Computed values

crystal; symmetry; system; functional; remark; result; expt.
Cs2VO3; Cmcm; transition: Curie; r2SCAN+U fit to orders; -; "Curie-Weiss temperature by the fit to orders 127 K; magnon bandwidth by the fit to orders 129 meV"; -
RbNaPtAs2; Pbcm; -; DFT-r2SCAN; -; magnetic moment 0.00 μB per atom; -
Sn3S2I2; C2/m; -; HSEsol; -; volume 32.9 Å³ per atom; -
FeOHCl2; P1; -; r2SCAN+rVV10; -; volume 16.6 Å³ per atom; -
Co2IrAs3S3; P21; -; DFT-HSE06; -; computed band gap 1.51 eV; -
BGGSe; P3; spin polarisation off; HSEsol; -; computed band gap 2.34 eV; BaGa2GeSe6 (R3): band gap = 2.38 eV
Th2AsP2; P4/nmm; -; rev-vdW-DF2; -; "density 8.34 g/cm³; energy above competing phases 57 meV/atom; states at Fermi level 0.48 per eV per atom"; -
Mn3O5(OH); Pmn21; -; a test of r2SCAN+U's magnetic order (no splitting calculated); -; mean altermagnetic splitting in HSE06 0.000 eV; -
Ta4Rh3B3 (100) surface; Pm-3m; -; DFT-r2SCAN; -; surface energy 2.27 J/m²; -
Na2ReCl6; Fm-3m; -; r2SCAN+rVV10; -; volume 24.2 Å³ per atom; -
potassium chromite; P63/mmc; -; r2SCAN+U; -; "density 4.27 g/cm³; energy above competing phases -68 meV/atom"; -
La326; I4/mmm; j: 0.5, double counting: following, kelvin: 600; PBEsol+DMFT at 600 K with J = 0.5 eV; -; magnetic ions' share of the states at the poorer edge of the gap by DMFT, taken as 0 if there is no gap or a wide band sets it 0.0 %; -
K2Ba4S5; P2/m; -; r2SCAN+rVV10; -; "density 3.31 g/cm³; energy above competing phases 86 meV/atom; cohesive energy 4.42 eV/atom"; -
Ag3Cr2F12; P-3; transition: Curie; PBE+U linear response; -; "Curie-Weiss temperature by linear response -204 K; magnon bandwidth by linear response 185 meV; spin-wave stiffness by linear response 616 meV Å²"; -
Mn2Ni2Be; I4/mmm; -; r2SCAN+rVV10; -; "largest atomic moment 3.54 μB; magnetisation 0.00 T; size of the spin polarisation at Fermi level 0.0 %"; -
CsGaCl4; I41/amd; -; DFT-PBE; -; "density 2.27 g/cm³; energy above competing phases 23 meV/atom; cohesive energy 3.07 eV/atom"; -
RbV3O6; P21/m; -; r2SCAN+U; the magnetic order is undecided; "largest atomic moment 1.38 μB; magnetisation 0.31 T; lead of parallel spins over the best other order 0.0 meV per magnetic atom"; -
C2N2Se2; P21212; -; r2SCAN+D4; -; computed band gap 2.02 eV; -
MoTc2N2; R3m; -; DFT-r2SCAN; -; "density 9.88 g/cm³; cohesive energy 5.85 eV/atom; states at Fermi level 0.389 per eV per atom"; -
TiNi3Rh3B3; P63mc; temperature: 1600; PET-MAD; -; "mean linear thermal expansion from 300 K to 1600 K in dynamics under a universal potential 11.6 10⁻⁶/K; largest less least expansion among the cell's axes, from 300 K to 1600 K, in dynamics under a universal potential 4.0 10⁻⁶/K"; -
lanthanum ditelluride; P4/nmm; -; DFT-r2SCAN; -; "density 6.74 g/cm³; energy above competing phases 5 meV/atom; cohesive energy 4.44 eV/atom; states at Fermi level 0.19 per eV per atom"; density = 6.82 g/cm³ (Fe2As structure)
TlAlAs2O6; P-3; -; r2SCAN+rVV10; -; "shear modulus 33 GPa; Young's modulus 80 GPa"; -
LaAuAs2; P21/m; -; DFT-r2SCAN; -; formation energy -0.93 eV per atom; -
BaGeF4; Aem2; -; r2SCAN+rVV10; -; magnetic moment 0.00 μB per atom; -
sodium hydroxide; P213; -; DFT-PBE; -; magnetic moment 0.00 μB per atom; -
CsMgF3; Pm-3m; -; DFT-r2SCAN; -; "centre of the filled Cs p states -3.69 eV; height of the F p band's lower edge above the Cs p band's upper edge -2.35 eV"; -
LiMg3Mn2H12; R-3m; -; DFT-r2SCAN; the magnetic order is undecided; magnetic moment 0.11 μB per atom; -
La2MgNi3; P63/mmc; -; DFT-r2SCAN; -; formation energy -0.14 eV per atom; -
LuPtAl; Pnma; -; DFT-PBE; -; magnetic moment 0.00 μB per atom; -
Rb3(OH)3·2H2O; Pm; -; DFT-PBEsol; -; computed band gap 3.24 eV; -
La2CoCrO6; P21/c; -; DFT-HSE06; -; volume 11.3 Å³ per atom; -
Pt2MnAl; I4/mmm; -; DFT-r2SCAN; -; "largest atomic moment 3.97 μB; magnetisation 0.88 T; size of the spin polarisation at Fermi level 15 %; lead of parallel spins over the best other order 53 meV per magnetic atom"; -